| Compound | Symmetry | System | Theory | Remark | Result | lab value |
|---|---|---|---|---|---|---|
| AlGa2P2Sb | Cm, No. 8 | - | LDA | - | average volume per atom 22.2 A^3/atom | - |
| Cu3AsSe4 | P-43m, No. 215 | at 0.5 GPa | PBEsol | without LO-TO splitting | ω_max(Γ) 222 cm⁻¹ | - |
| half-Heusler MnCoTe | - | -3% uniaxial strain along [111] | PET-OMat-S (machine-learned potential) | - | average volume per atom 16.7 A^3/atom | - |
| In2SnS | I-42d | +1.5% biaxial strain in the (001) plane | LDA | - | strain energy 1.884 meV atom⁻¹; ⟨σ∥⟩ (tension positive) 0.725 GPa | - |
| CaSb2SnO6 | R3, No. 146 | - | r2SCAN | doubtful | hole effective mass (harmonic mean over directions) 2.242 m_0; shear modulus (VRH average) 27.97 GPa; Young's modulus (Voigt–Reuss–Hill average) 73.78 GPa; single-crystal elastic constant C11 141.1 GPa; single-crystal elastic constant C12 76.24 GPa | - |
| Ba2ICl3 | Cm, No. 8 | - | rVV10 | - | heat of formation -2.61 eV per atom | - |
| ZnY2O4 | Fd-3m, No. 227 | - | HSE06 | - | computed band gap 4.25 eV | - |
| alpha-SnS | Pnma | at 4.5 GPa | HSE06 | - | computed minimum direct energy gap 1.089 eV | SnS (orthorhombic puckered-layer (Pmcn), Pnma) at ambient pressure: smallest direct gap = 1.28 eV (300 K, polarized reflection/transmission) |